DFT results

* MnV₂Br₆ [C2/m, No. 12], two-dimensional crystal, 2 ML: HSE12 (remark: not the ground state) maximum local spin moment 4.594 Bohr magnetons
* Mo₂BaF₈ [Immm, No. 71], (010) slab, film 12.5 angstroms in thickness: DFT-PBEsol (remark: not the ground state) maximum local spin moment 1.854 Bohr magnetons
* Rh₃La₇ [P6₃mc, No. 186], Ni at the Rh position, site fraction 1/12: PBE0 maximum local spin moment 0.144 Bohr magnetons
* MnS₂ (manganese disulfide) [P3̄m1, No. 164], two-dimensional crystal, 2 ML: SCAN+rVV10 maximum local spin moment 3.121 Bohr magnetons
* post-perovskite MgGeO3 [Cmcm], Mo substituting for Ge, 1 in 6: AK13 (remark: doubtful: differences from other cells or methods may come from unequal k-meshes, smearings or other settings) maximum local spin moment 1.796 Bohr magnetons
* LiNbO3-type zinc metatitanate, W at the Zn position, site fraction 1/8: DFT-PBEsol (remark: doubtful: two programs disagree under PBEsol) maximum local spin moment 0.946 Bohr magnetons
* IrBaSbO₆ [P312, No. 149], (112̄0) slab, film 5.3 angstroms in thickness: BLYP maximum local spin moment 0.000 Bohr magnetons
* melilite-type CoCa₂Si₂O₇: LDA+U maximum local spin moment 2.644 Bohr magnetons [measured: ordered moment = 3.1 μB (melilite (averaged tetragonal structure), single crystal, for Co, 2 K, single-crystal neutron diffraction)]